First-principles data

PET-OMat-S (machine-learned potential) gives Al2BP3 in P3m1, no. 156 a direction-averaged lattice contribution to the thermal conductivity at 300 K of 27.92 W m⁻¹ K⁻¹, a 300 K lattice thermal conductivity (LTC) transverse to the c axis of 26.96 W m⁻¹ K⁻¹, a lattice thermal conductivity κL along c at 300 K of 29.84 W m⁻¹ K⁻¹ and a directionally averaged lattice thermal conductivity at 300 K without isotope scattering of 28.02 W m⁻¹ K⁻¹.

PET-OMAD-S+D3(BJ) (machine-learned potential) predicts that Zn3Mg2O5 in I4/mmm, no. 139 (+1% equibiaxial strain in (001)) has a direction-averaged lattice contribution to the thermal conductivity at 300 K of 10.72 W m⁻¹ K⁻¹, a 300 K lattice thermal conductivity (LTC) transverse to the c axis of 11.48 W m⁻¹ K⁻¹ and a directionally averaged lattice thermal conductivity at 300 K without isotope scattering of 10.87 W m⁻¹ K⁻¹.

PET-OMAD-S+D3(BJ) (machine-learned potential) gives Al6P5As in P3m1, no. 156 (0.5 GPa) a direction-averaged lattice contribution to the thermal conductivity at 300 K of 39.78 W m⁻¹ K⁻¹, a 300 K lattice thermal conductivity (LTC) transverse to the c axis of 45.99 W m⁻¹ K⁻¹, a lattice thermal conductivity κL along c at 300 K of 27.37 W m⁻¹ K⁻¹ and a directionally averaged lattice thermal conductivity at 300 K without isotope scattering of 39.78 W m⁻¹ K⁻¹.

DFT-PBEsol gives BiCsTe2 in R-3m, no. 166 (remark: doubtful: two programs disagree under PBEsol) a direction-averaged lattice contribution to the thermal conductivity at 300 K of 1.486 W m⁻¹ K⁻¹, a 300 K lattice thermal conductivity (LTC) transverse to the c axis of 1.575 W m⁻¹ K⁻¹, a lattice thermal conductivity κL along c at 300 K of 1.308 W m⁻¹ K⁻¹ and a directionally averaged lattice thermal conductivity at 300 K without isotope scattering of 1.490 W m⁻¹ K⁻¹.

Experiment gives VBiO4 (C2/c) a thermal conductivity of 1.74 W/(m K) (polycrystal, 96% dense, 295 K, laser flash diffusivity with DSC heat capacity). PET-OMat-S (machine-learned potential) predicts that tetragonal zircon VBiO4 in I41/amd, no. 141 has a direction-averaged lattice contribution to the thermal conductivity at 300 K of 1.897 W m⁻¹ K⁻¹, a 300 K lattice thermal conductivity (LTC) transverse to the c axis of 1.474 W m⁻¹ K⁻¹, a lattice thermal conductivity κL along c at 300 K of 2.741 W m⁻¹ K⁻¹ and a directionally averaged lattice thermal conductivity at 300 K without isotope scattering of 1.898 W m⁻¹ K⁻¹.

PET-OMAD-S (machine-learned potential) predicts that ZnCd2S2Se in Imm2, no. 44 has a direction-averaged lattice contribution to the thermal conductivity at 300 K of 9.779 W m⁻¹ K⁻¹ and a directionally averaged lattice thermal conductivity at 300 K without isotope scattering of 10.09 W m⁻¹ K⁻¹.

PET-OMAD-S (machine-learned potential) predicts that Mg3ZnO4 in P-6m2 (+2% uniaxial strain along [11-20]) has a direction-averaged lattice contribution to the thermal conductivity at 300 K of 24.70 W m⁻¹ K⁻¹, a 300 K lattice thermal conductivity (LTC) transverse to the c axis of 20.97 W m⁻¹ K⁻¹, a lattice thermal conductivity κL along c at 300 K of 32.15 W m⁻¹ K⁻¹ and a directionally averaged lattice thermal conductivity at 300 K without isotope scattering of 25.65 W m⁻¹ K⁻¹.

DFT-PBEsol predicts that SnAu4Sc4Ge3 in P-43m, no. 215 has a direction-averaged lattice contribution to the thermal conductivity at 300 K of 11.22 W m⁻¹ K⁻¹ and a directionally averaged lattice thermal conductivity at 300 K without isotope scattering of 11.29 W m⁻¹ K⁻¹.

PET-OMAD-S (machine-learned potential) predicts that SrCd2O3 in P-3m1 has a direction-averaged lattice contribution to the thermal conductivity at 300 K of 3.869 W m⁻¹ K⁻¹, a 300 K lattice thermal conductivity (LTC) transverse to the c axis of 3.958 W m⁻¹ K⁻¹, a lattice thermal conductivity κL along c at 300 K of 3.690 W m⁻¹ K⁻¹ and a directionally averaged lattice thermal conductivity at 300 K without isotope scattering of 3.890 W m⁻¹ K⁻¹.

PET-OMat-S+D3(BJ) (machine-learned potential) predicts that zincblende BeS has a direction-averaged lattice contribution to the thermal conductivity at 300 K of 218.3 W m⁻¹ K⁻¹ and a directionally averaged lattice thermal conductivity at 300 K without isotope scattering of 242.6 W m⁻¹ K⁻¹.

In the lab, ZnS (F-43m) shows a thermal conductivity of 27 W/(m K) (300 K) and a thermal conductivity of 27 W/(m K) (m-ZnS grade). In the lab, ZnS (wurtzite, P63mc) shows a thermal conductivity of 27 W/(m K) (in the basal plane). PET-MAD-S 1.6 (machine-learned potential) predicts that wurtzite ZnS in P63mc, no. 186 has a direction-averaged lattice contribution to the thermal conductivity at 300 K of 41.90 W m⁻¹ K⁻¹, a 300 K lattice thermal conductivity (LTC) transverse to the c axis of 41.38 W m⁻¹ K⁻¹, a lattice thermal conductivity κL along c at 300 K of 42.94 W m⁻¹ K⁻¹ and a directionally averaged lattice thermal conductivity at 300 K without isotope scattering of 47.19 W m⁻¹ K⁻¹.

PET-OMat-S (machine-learned potential) gives Cd2SeS in P-4m2, no. 115 (2/2 SL) (remark: doubtful: the k-mesh, or the interpolation on it, may be too coarse) a direction-averaged lattice contribution to the thermal conductivity at 300 K of 8.976 W m⁻¹ K⁻¹, a lattice thermal conductivity κL along c at 300 K of 8.592 W m⁻¹ K⁻¹ and a directionally averaged lattice thermal conductivity at 300 K without isotope scattering of 9.202 W m⁻¹ K⁻¹.

DFT (r2SCAN) predicts that Ag3Na3Sb2 in R-3m, no. 166 has a direction-averaged lattice contribution to the thermal conductivity at 300 K of 0.578 W m⁻¹ K⁻¹, a 300 K lattice thermal conductivity (LTC) transverse to the c axis of 0.649 W m⁻¹ K⁻¹, a lattice thermal conductivity κL along c at 300 K of 0.434 W m⁻¹ K⁻¹ and a directionally averaged lattice thermal conductivity at 300 K without isotope scattering of 0.578 W m⁻¹ K⁻¹.

As measured, BAs (zincblende, F-43m) has a thermal conductivity of 1200 W/(m K) (single crystal, two-step CVT growth), a thermal conductivity of 1300 W/(m K) (single crystal, 298 K, nearly defect-free) and a thermal conductivity of 1160 W/(m K) (single crystal, 298 K, natural boron, highest of many spots, time-domain thermoreflectance). PET-OMAD-S+D3(BJ) (machine-learned potential) gives w-BAs a direction-averaged lattice contribution to the thermal conductivity at 300 K of 638.6 W m⁻¹ K⁻¹, a 300 K lattice thermal conductivity (LTC) transverse to the c axis of 652.6 W m⁻¹ K⁻¹, a lattice thermal conductivity κL along c at 300 K of 610.6 W m⁻¹ K⁻¹ and a directionally averaged lattice thermal conductivity at 300 K without isotope scattering of 693.3 W m⁻¹ K⁻¹.

DFT-PBEsol predicts that β-SrBr2 in Fm-3m, no. 225 has a direction-averaged lattice contribution to the thermal conductivity at 300 K of 1.589 W m⁻¹ K⁻¹ and a directionally averaged lattice thermal conductivity at 300 K without isotope scattering of 1.592 W m⁻¹ K⁻¹.

In experiments on BiCuSeO (P4/nmm), the thermal conductivity is 1.02 W/(m K) (undoped, literature value). In experiments on BiCuSeO (ZrCuSiAs type, P4/nmm), the thermal conductivity is 0.6 W/(m K) (298 K, undoped). In experiments on unstrained BiCuSeO (P4/nmm), the thermal conductivity is 0.89 W/(m K) (polycrystal, 90% dense, 300 K, laser flash). PET-OMAD-S (machine-learned potential) predicts that BiCuSeO in P4/nmm (-1.5% biaxial strain in the (001) plane) has a direction-averaged lattice contribution to the thermal conductivity at 300 K of 2.043 W m⁻¹ K⁻¹, a 300 K lattice thermal conductivity (LTC) transverse to the c axis of 2.615 W m⁻¹ K⁻¹, a lattice thermal conductivity κL along c at 300 K of 0.898 W m⁻¹ K⁻¹ and a directionally averaged lattice thermal conductivity at 300 K without isotope scattering of 2.046 W m⁻¹ K⁻¹.